Computed values

formula, symmetry, case, functional, remark, result, measured
TiPt2Se3Te3, P3m1, -, r²SCAN+rVV10, -, "near-Fermi-level density of states (DOS, window half-width ≈ 0.2 eV) 0.358 states/eV per atom", -
HfZr4Zn intermetallic, P4/mmm, +0.75% biaxial strain in the (100) plane, GGA-PBEsol, -, volume 21 Å³ per atom, -
In3GaP3Sb, Amm2, -, MACE-MPA-0 (machine-learned potential), -, frequency of the lowest Γ-point optical mode (negative values denote imaginary frequencies) 49.14 cm-1, -
cesium tin fluoride Cs2SnF6, Fm-3m, -, LDA, -, formation energy -3.0 eV atom⁻¹, -
strontium magnesium titanium oxide SrMg2Ti2O7, P1, Cm order with 67% unlike pairs, HSE06, -, energy relative to the Imm2 ordering 126.0 meV per atom, -
tantalum gallium oxide TaGa2O4, Imma, -, N12, -, "near-Fermi-level density of states (DOS, window half-width ≈ 0.4 eV) 0.210 states/eV per atom", -
La2S2Se, R-3m, -, CAM-B3LYP, -, computed E_g 6.1 eV, -
Ta2Si, I4/mmm, -, LAK, -, volume 17 Å³ per atom, -
TaNb5C3Te6, Cm, -, r²SCAN, -, "near-Fermi-level density of states (DOS, window half-width ≈ 0.4 eV) 0.293 states/eV per atom", -
C3H9ClSi, P21/m, at 4 GPa, r²SCAN+D3(BJ)-ATM, -, harmonic mean of the directional hole effective masses 1.435 m_0, -
UCo2Ni2Sn intermetallic, Imm2, "+3.6% biaxial strain in the (100) plane, other dimensions held", GGA-PBEsol, doubtful, computed E_g 0.0 eV, -
CoIn intermetallic, Pm-3m, -, GGA-PBEsol, -, Θ_D (elastic) 323.5 K, -
CoPt2Zn intermetallic, P4mm, on the lattice of CoNi2Zn, GGA-PBEsol, -, magnetic moment per atom 0.4 μB per atom, -
manganese iron aluminum boride Mn2FeAl2B2, Cmmm, -, GGA-PBEsol, -, formation energy -0.5 eV atom⁻¹, -
LiO, Fm-3m, -, MACE-MPA-0 (machine-learned potential), -, volume 8 Å³ per atom, LiO (P63/mmc): volume = 8.47 Å³/atom (diffraction)
MoW2Se3Te3, P3m1, at 3 GPa, r²SCAN-L, -, computed E_g 0.0 eV, -
vanadium telluride V5Te4, I4/m, +1.5% shear strain between [001] and [110], PBEsol+DMFT, -, highest long-lived on-site d-electron moment in the paramagnetic (PM) phase 0.518 μ_B; largest instantaneous d-shell magnetic moment 1.942 μ_B; QP mass enhancement 1.715, -
RbHfBr3, P63/mmc, -, LDA, without LO-TO splitting, maximum zone-center phonon frequency (no LO-TO splitting) 200 cm-1, -
K2CAs2, I4/mmm, -, r²SCAN, doubtful: it relaxed to a cell whose proportions differ from the given one's by over 8%, computed E_g (direct) 1.800 eV, -
tantalum ruthenium germanide Ta2RuGe2, P4/mbm, -, r²SCAN, -, "near-Fermi-level density of states (DOS, window half-width ≈ 0.2 eV) 0.268 states/eV per atom; arithmetic mean of the Voigt and Reuss shear moduli 110.2 GPa; modulus of elasticity (Hill average) 281.4 GPa; elastic constant C11 372.9 GPa; elastic constant C12 161.7 GPa; elastic constant C13 133.1 GPa", -
As3SeS2Cl3, P1, P1 order with 33% unlike pairs, PET-OMat-S (machine-learned potential), doubtful: it includes the strain energy of another functional's geometry, energy relative to the R3 ordering 65.58 meV per atom, -
orthorhombic Bi2Se3, -, "+1.5% biaxial strain in the (001) plane, other dimensions held", evGW0@r²SCAN, "doubtful: the step to a band edge, which was taken from another method's bands, may not hold here", computed E_g (direct) 1.465 eV, "unstrained Bi2Se3 (tetradymite, R-3m): band gap = 0.27 eV (298 K)"
lithium aluminum tungsten oxide LiAlW2O8, P-3m1, -, HSE06+BSE, -, E_b^exc of the direct-exciton ground state 2.419 eV; first bright exciton energy E_X 3.875 eV; lowest photon energy hν with α ≥ 10 μm⁻¹ 5.061 eV; 589 nm reflectivity 9.226 %; refractive index at 589 nm 1.873, -
sodium copper chromium telluride Na2Cu2CrTe4, C2/m, -, HSE06, -, magnetic moment per atom 0.3 μB per atom, -
palladium silver oxide PdAg2O, Cmcm, -, HSE06, doubtful: it includes the strain energy of another functional's geometry, formation energy -0.1 eV atom⁻¹, -
tin carbide SnC, P3m1, -, HSE06, -, volume 16 Å³ per atom, -
Ba2CoLiN, P4/mmm, on the lattice of Ba2CoAgN, GGA-PBEsol, -, elastic constant C33 237.6 GPa; elastic constant C44 18.72 GPa; largest single-site spin moment (m_max) 0.000 μ_B; VRH Poisson's ratio 0.283; longitudinal sound velocity v_l (polycrystalline) 4.210 km/s; v_t (polycrystal) 2.317 km/s, -
FePS4, C2/m, -, r²SCAN-L, doubtful: it includes the strain energy of another functional's geometry, formation energy -0.4 eV atom⁻¹, -
AgBiTe2, P4/mmm, -, vdW-DF-cx, -, formation energy 0.0 eV atom⁻¹, -
CoPd2, Immm, +1.5% biaxial strain in the (001) plane, GGA-PBEsol, -, volume 14 Å³ per atom, -
Ta2Mn4FeIr intermetallic, Pm, -, GGA-PBEsol, not the ground state, magnetic moment per atom 0.7 μB per atom, -
Sc3Cu4 intermetallic, I4/mmm, -, SevenNet-0 (machine-learned potential), -, formation energy -0.2 eV atom⁻¹, -